formula  symmetry  case  theory  remark  result  measured
orthorhombic GdTiO3  -  (100) facet, 5.6 Å film  r²SCAN  doubtful  VBM depth below vacuum 3.33 eV  -
MoNiB2  #62  -  MACE-MPA-0 (machine-learned potential)  -  E_f -0.37 eV per atom  -
Sr2Au3Zn4Al  #21  Ga atom occupying a Zn lattice site (site 2 of 3), 1 in 12  HSE  -  DOS near E_F (about ±0.4 eV) 0.382 states/eV per atom  -
ZrCuAl  #187  (11-20) facet, 6.3 Å film  HSE  doubtful: it includes the strain energy of another functional's geometry  γ_surf 1.90 J/m²  -
ferroelectric LiNbO3  #161  -  mBEEF  -  E_f -2.85 eV per atom  formation enthalpy = -1342 kJ/mol (rhombohedral, powder, 298 K, oxide melt solution calorimetry with thermochemical cycle)
CdS  #160  (11-20) facet, 8.2 Å film  TASK  -  CBM depth below vacuum 3.15 eV  CdS (P63mc): electron affinity = 4.8 eV (single crystal, photoemission)
K2NiPbN6O12  #202  P atom occupying a N lattice site, 1 in 12  GGA-PBEsol  -  cell spin magnetic moment 4 μ_B; largest local spin magnetic moment μ_spin 1.356 μ_B  -
HfAuCu4  F-43m  Nb substituting for Hf, 1 in 4  optB88-vdW  -  DOS near E_F (about ±0.4 eV) 0.440 states/eV per atom  -